Simulation summary

PBEsol gives hexagonal Cu2Mo5Ru (No. 187) a calculated band gap E_g of 0.00 eV.

PBEsol+SOC predicts that cubic Co5O8 (No. 216) has a density of states N(E) averaged over approximately E_F ± 0.4 eV of 0.870 states/eV per atom, a largest on-site spin moment of 2.534 μB and a largest magnitude of the atomic orbital moment μ_L of 0.126 μB.

r²SCAN predicts that tetragonal MoPtTa2 (No. 123) has a volume per atom of 16.6 Å3/atom.

r²SCAN gives ZrCu4Cd (F-43m) (on the lattice of ZrCu4Zn) a density of states N(E) averaged over approximately E_F ± 0.2 eV of 0.192 states/eV per atom, a Hill shear modulus of 82.06 GPa, an E_Hill of 213.9 GPa, a C11 of 269.0 GPa, a C12 of 138.0 GPa and a C44 of 95.39 GPa.

r²SCAN gives monoclinic Ga4Sc5 (No. 12) a volume per atom of 19.6 Å3/atom.

HSE06 predicts that SnAt2 (R-3m) (on the lattice of PbAt2) has a calculated band gap E_g of 1.65 eV.

LDA predicts that tetragonal AsBr2Ca4Sb (No. 119) has a volume per atom of 27.3 Å3/atom.

PBEsol gives orthorhombic Ge4Pt7 (No. 44) (cell parameters taken from Ni7Ge4) a density of states N(E) averaged over approximately E_F ± 0.4 eV of 0.303 states/eV per atom.

r²SCAN+rVV10 gives Ge2SbTe2Se (Pm) a density of states N(E) averaged over approximately E_F ± 0.4 eV of 0.218 states/eV per atom.

PBEsol predicts that rhombohedral Ni3Se2Tl2 (No. 166) has a volume per atom of 17.5 Å3/atom.

LDA predicts that B1 CZr has a volume per atom of 12.6 Å3/atom. In the lab, CZr (Fm-3m) shows a volume of 12.98 Å³/atom (298 K, diffraction).

r²SCAN gives monoclinic Fe6Mn (No. 12) ([010] axis strained uniaxially by +2%) (remark: not the ground state; doubtful: it relaxed to a cell whose proportions differ from the given one's by over 8%) a volume per atom of 12.5 Å3/atom.

HSE06+D3(BJ) predicts that C10H6F6N2O2 (P-1) (at 4 GPa) has a volume per atom of 8.6 Å3/atom. As measured, C10H6F6N2O2 (P-1) at ambient pressure has a volume of 10.64 Å³/atom (294 K, diffraction).

r²SCAN predicts that HgSb2SeSCl2 (Cm) (+1% biaxial strain in the (100) plane) has a volume per atom of 29.3 Å3/atom.

rev-vdW-DF2 predicts that rhombohedral AsS3Sn (No. 148) (cell parameters taken from SnPS3) has an electron effective mass of 0.41 m0.

HSE06 gives rhombohedral Al2As5BGa2 (No. 160) ([0001] axis strained uniaxially by -1.2%) a calculated minimum direct band gap of 0.916 eV, a total energy per atom referenced to zero strain of 1.588 meV per atom and a longitudinal stress in uniaxial tension (+) or compression (−) of -2.010 GPa.